Simulation summary

At the GGA-PBE level, hexagonal NaNbB4 (space group P6/mmm, hexagonal) shows a bulk modulus K of 140 GPa.
At the GGA-PBE level, cubic YbMg (space group Pm-3m, cubic) (non-spin-polarized) shows a bulk modulus K of 28 GPa.
According to r²SCAN, Ba2TaO3(BO3) (space group P21/m) has a bulk modulus K of 86 GPa.
According to r²SCAN, monoclinic BaAl2As2O7 (space group Cm, monoclinic) has a bulk modulus K of 47 GPa.
At the GGA-PBE level, cubic Sc2PdPt3Al2 (space group Pn-3m, cubic) shows a bulk modulus K of 149 GPa.
According to r²SCAN, tetragonal Cu2GeO4 (space group I-42m, tetragonal) has a bulk modulus K of 104 GPa.
According to r²SCAN, hexagonal KAgBi (space group P-6m2, hexagonal) has a bulk modulus K of 28 GPa.
According to r²SCAN, trigonal BaSr2F6 (space group P-3m1, trigonal) has a bulk modulus K of 69 GPa.
At the r²SCAN level, orthorhombic Ta2NbPN (space group Cmcm, orthorhombic) shows a bulk modulus K of 267 GPa.
According to r2SCAN+rVV10, monoclinic ScTh2PSe4 (space group C2/c, monoclinic) has a bulk modulus K of 75 GPa.
At the r2SCAN+rVV10 level, rhombohedral Pb3Ir2Te3 (space group R-3, rhombohedral) shows a bulk modulus K of 83 GPa.
According to r²SCAN, tetragonal Eu4As2O (space group I4/mmm, tetragonal) has a bulk modulus K of 56 GPa.
According to r²SCAN, orthorhombic MoFeB (space group Pnma, orthorhombic) (non-spin-polarized) has a bulk modulus K of 329 GPa.
According to r²SCAN, tetragonal LaAu2Ga2 (space group P4/nmm, tetragonal) (non-spin-polarized) has a bulk modulus K of 102 GPa.
According to r2SCAN+rVV10, tetragonal Na2CaTa2O7 (space group I4/mmm, tetragonal) has a bulk modulus K of 129 GPa.
According to r²SCAN, orthorhombic magnesium scandium selenide (MgSc2Se4) (space group Imma, orthorhombic) has a bulk modulus K of 56 GPa.
According to r²SCAN, orthorhombic UReB4 (space group Cmmm, orthorhombic) has a bulk modulus K of 254 GPa.
According to r²SCAN, cubic LaMgZn2 (space group Fm-3m, cubic) has a bulk modulus K of 57 GPa.
According to GGA-PBE, monoclinic chromium(III) arsenate (CrAsO4) (space group P2_1/c, monoclinic) has a bulk modulus K of 196 GPa.
According to r²SCAN, triclinic ZnMo3Se4 (space group P1, triclinic) has a bulk modulus K of 73 GPa.
At the r²SCAN level, monoclinic CaCrSiO5 (space group C2/c, monoclinic) shows a bulk modulus K of 145 GPa.
According to r²SCAN, cubic YPd3B (space group Pm-3m, cubic) has a bulk modulus K of 154 GPa.
At the r2SCAN+rVV10 level, cubic CsBaBi (space group F-43m, cubic) shows a bulk modulus K of 17 GPa.
At the r²SCAN level, orthorhombic thorium heptaphosphide (ThP7) (space group P2_12_12_1, orthorhombic) shows a bulk modulus K of 85 GPa.
At the r²SCAN level, YAuGe (space group P63mc) shows a bulk modulus K of 101 GPa.
At the r2SCAN+rVV10 level, rhombohedral Tl2HgSb2Te5 (space group R3m, rhombohedral) shows a bulk modulus K of 35 GPa.
According to r²SCAN, BaWO4 (space group I41/amd) has a bulk modulus K of 57 GPa. Experimentally, BaWO4 (scheelite, I41/a) has a bulk modulus of 52 GPa (300 K, powder x-ray diffraction under pressure).
At the r²SCAN level, orthorhombic Ge2ON2 (space group Cmc2_1, orthorhombic) shows a bulk modulus K of 85 GPa.
At the r²SCAN level, hexagonal YbRhAs (space group P-62m, hexagonal) shows a bulk modulus K of 121 GPa.
According to r²SCAN, monoclinic ThCN (space group C2/m, monoclinic) has a bulk modulus K of 107 GPa.
According to r2SCAN+rVV10, rhombohedral potassium beryllium fluoroborate (KBe2(BO3)F2) (space group R-3c, rhombohedral) has a bulk modulus K of 55 GPa. Experiment gives it a bulk modulus of 31 GPa (synchrotron powder XRD to 10.2 GPa).
According to r²SCAN, Au3In (space group Pmmn) has a bulk modulus K of 116 GPa.